{"compound": "tetragonal LiAuPbN₂", "space_group": "P4̄m2", "method": "PET-OMat-S (machine-learned potential)", "volume [Å³/atom]": 15.6}
{"compound": "Cu2InAlO4", "space_group": "C2/m", "system": "-0.5% biaxial strain in the (001) plane", "method": "HSE", "theoretical band gap [eV]": 2.35}
{"compound": "MoSSe", "system": "two-dimensional (2D) nanosheet", "method": "PET-OMAD-S (machine-learned potential)", "lowest optical phonon at the zone centre (negative if imaginary) [cm⁻¹]": 130.3}
{"compound": "RhCo11", "space_group": "Pmm2", "system": "+4.5% biaxial strain in the (100) plane", "method": "MACE-MPA-0 (machine-learned potential)", "energy relative to the unstrained cell [meV/atom]": 48.38, "mean in-plane stress, positive in tension [GPa]": 14.38}
{"compound": "CaPb2Zr3O9", "space_group": "Amm2", "system": "+2% uniaxial strain along [010]", "method": "GGA-PBEsol", "theoretical band gap [eV]": 3.12}
{"compound": "rhombohedral YSc₃In₃N₇", "space_group": "R3m", "method": "BLYP", "electron effective mass [m_e]": 0.50}
{"compound": "cubic Pb₂FeNbO₆", "space_group": "Fm3̄m", "system": "at a pressure of 5 GPa", "method": "r²SCAN", "largest spin moment on one atom [μB]": 4.128, "experimental value": "PbFe0.5Nb0.5O3 (alloy, rhombohedral perovskite, R3) at ambient pressure: ordered moment 0.8 μB (polycrystal, for Fe, 77 K, neutron diffraction)"}
{"compound": "NbW2MoSe8", "space_group": "Imm2", "method": "r²SCAN", "remark": "doubtful", "density of states within about 0.4 eV of the Fermi level [states/eV per atom]": 0.267}
{"compound": "rhombohedral CuAl₅", "space_group": "R3̄c", "method": "MACE-MPA-0 (machine-learned potential)", "elastic constant C44 [GPa]": 13.53}
{"compound": "rhombohedral ordered Sn₀.₂Si₀.₈C", "space_group": "R3m", "method": "SevenNet-l3i5 (machine-learned potential)", "volume [Å³/atom]": 11.6}
{"compound": "monoclinic In₂GaN₃", "space_group": "Cm", "method": "PET-MAD-S 1.6+D3(BJ) (machine-learned potential)", "volume [Å³/atom]": 13.9}
{"compound": "rocksalt NaF", "space_group": "Fm3̄m", "system": "under biaxial strain of +1% in the (111) plane", "method": "GGA-PBEsol", "mean electronic relative permittivity": 1.881, "long-wavelength refractive index (mean over directions)": 1.372, "birefringence (extraordinary less ordinary index)": 0.000, "experimental value": "unstrained NaF (Fm-3m): electronic permittivity 1.74, refractive index 1.326 (single crystal, at 589 nm, 298 K)"}
{"compound": "B2 ZrRu", "space_group": "Pm-3m", "system": "at 20 GPa", "method": "GGA-PBEsol", "density of states within about 0.2 eV of the Fermi level [states/eV per atom]": 0.292, "mean Fermi velocity [10⁵ m/s]": 7.218, "melting point [K]": 2888, "experimental value": "ZrRu (Pm-3m) at ambient pressure: melting point 2403 K"}
{"compound": "BaSrCd4Si4", "space_group": "Cm", "system": "+1% biaxial strain in the (001) plane", "method": "GGA-PBEsol", "volume [Å³/atom]": 23.0}
{"compound": "MgZn3O4", "space_group": "P3m1", "system": "+0.8% biaxial strain in the (0001) plane", "method": "WC", "hole mass (harmonic mean over directions) [m_e]": 0.616}
{"compound": "tetragonal TlGaTe₂", "space_group": "I4/mcm", "system": "uniaxial [001] strain of -3%", "method": "HSE06@PBE", "theoretical band gap [eV]": 0.56, "experimental value": "unstrained TlGaTe2 (I4/mcm): band gap 0.84 eV (thermal gap from electrical transport)"}
{"compound": "distorted inverse spinel LiCuVO₄", "method": "GGA-PBEsol", "longest distance from O to its first shell of neighbours [Å]": 2.174}
{"compound": "orthorhombic Fe₂Pt₃Co₃", "space_group": "Cmmm", "system": "at a pressure of 20 GPa", "method": "PW91", "density of states within about 0.2 eV of the Fermi level [states/eV per atom]": 0.821, "spin polarisation near the Fermi level [%]": -25.75, "largest spin moment on one atom [μB]": 2.716}
{"compound": "Sr2SeSO6", "space_group": "Pm", "method": "GGA-PBEsol", "theoretical band gap [eV]": 3.72}
{"compound": "BiCl₃", "system": "two-dimensional (2D) nanosheet, -2.4% in-plane biaxial strain", "method": "HSE06@PBE", "electron affinity [eV]": 3.86}
{"compound": "monoclinic AgAl₅", "space_group": "C2/m", "method": "MACE-MPA-0 (machine-learned potential)", "bulk modulus [GPa]": 82}
{"compound": "NiO", "system": "two-dimensional (2D) nanosheet, -2.4% in-plane uniaxial strain perpendicular to the shortest lattice vector", "method": "WC", "magnetic moment [μB/atom]": 0.48}
{"compound": "monoclinic AlBAs₂", "space_group": "C2/m", "method": "r2SCAN+rVV10", "density of states within about 0.2 eV of the Fermi level [states/eV per atom]": 0.234}
{"compound": "Hg6ZnSeTe6", "space_group": "R3m", "system": "+1% biaxial strain in the (0001) plane", "method": "Stillinger-Weber (force field)", "volume [Å³/atom]": 32.4}
{"compound": "orthorhombic Cu₄Ag₂GaSn", "space_group": "Amm2", "system": "under biaxial strain of -2% in the (010) plane", "method": "r2SCAN+rVV10", "density of states within about 0.2 eV of the Fermi level [states/eV per atom]": 0.258}
{"compound": "tetragonal Fe₂Pt₃Ni₃", "space_group": "P4̄m2", "method": "MACE-MPA-0 (machine-learned potential)", "remark": "without LO-TO splitting", "highest zone-center phonon [cm-1]": 239}
{"compound": "trigonal BAl₂N₃", "space_group": "P3m1", "method": "GGA-PBE", "static dielectric constant": 11.1}
{"compound": "forsterite (Mg2SiO4)", "space_group": "Pnma", "system": "-0.8% uniaxial strain along [100]", "method": "r²SCAN", "hole mass (harmonic mean over directions) [m_e]": 2.110, "energy relative to the unstrained cell [meV/atom]": 0.434, "uniaxial stress, positive in tension [GPa]": -1.479}
{"compound": "Ga2NP", "space_group": "P3m1", "method": "DFT-LDA", "theoretical band gap [eV]": 0.00}
{"compound": "cubic AuPb₄", "space_group": "Fd3̄m", "method": "MS2", "formation energy [eV/atom]": 0.26}
{"compound": "tetragonal Na₂SnPbI₆", "space_group": "P4/m", "method": "GGA-PBEsol", "theoretical smallest direct gap [eV]": 0.815}
{"compound": "rhombohedral LiBiO₃", "space_group": "R3̄", "system": "at the lattice parameters of LiNbO₃", "method": "revPBE", "theoretical smallest direct gap [eV]": 1.724, "experimental value": "unstrained LiBiO3 (Pccn): optical gap 1.8 eV (diffuse reflectance)"}